Calculated properties

Task: estimate the DFT (PBEsol) result for ordered Cd₀.₅Zn₀.₅Se₀.₅Te₀.₅ (R3m) (+1.6% biaxial strain in the (10-10) plane).
Answer: volume per atom 28.5 Å³/atom

Task: estimate the HISS result for Ag₂AlAsS₄ (P1) (+2.4% biaxial strain in the (001) plane) (remark: doubtful: the cells may differ in a second way, such as a distortion that only some of them made, so their differences needn't come from the stated change).
Answer: volume per atom 23.1 Å³/atom

Q: What does r2SCAN meta-GGA give for ordered CdS₀.₂₅Se₀.₅Te₀.₂₅ (P4̄m2)?
A: The volume per atom is 29.5 Å³/atom.

Q: What does r2SCAN meta-GGA give for MgCuPdAu (Pmmm)?
A: The volume per atom is 14.9 Å³/atom.

Q: What does rSCAN give for MgPt₆Cu (Fm3̄m)?
A: The volume per atom is 14.8 Å³/atom.

As measured, WO3 (P4/nmm) has a volume of 13.83 Å³/atom (diffraction).
Q: What does r2SCAN+rVV10 give for WO3 (P4/nmm)?
A: The volume per atom is 13.8 Å³/atom.

Task: estimate the HSE06 hybrid DFT result for TaW₂Mo₅ (I4/mmm).
Answer: volume per atom 15.8 Å³/atom

Task: estimate the r2SCAN+D3(BJ) result for TiMoReS₆ (Cm) (at 4.5 GPa).
Answer: volume per atom 16.6 Å³/atom

In experiments on unstrained MgTa2O6 (P42/mnm), the volume is 11.38 Å³/atom (diffraction).
Q: What does r2SCAN meta-GGA give for trirutile magnesium tantalate (+3% biaxial strain in the (001) plane)?
A: The volume per atom is 11.9 Å³/atom.

Task: estimate the DFT (PBEsol) result for AgV₄GaC₂ (P6̄m2).
Answer: volume per atom 11.9 Å³/atom

Q: What does r2SCAN meta-GGA give for CaMg₇SeSTe₆ (Pm)?
A: The volume per atom is 32.3 Å³/atom.

Q: What does PET-OMAD-S (machine-learned potential) give for TiMoC (Cm)?
A: The volume per atom is 12.3 Å³/atom.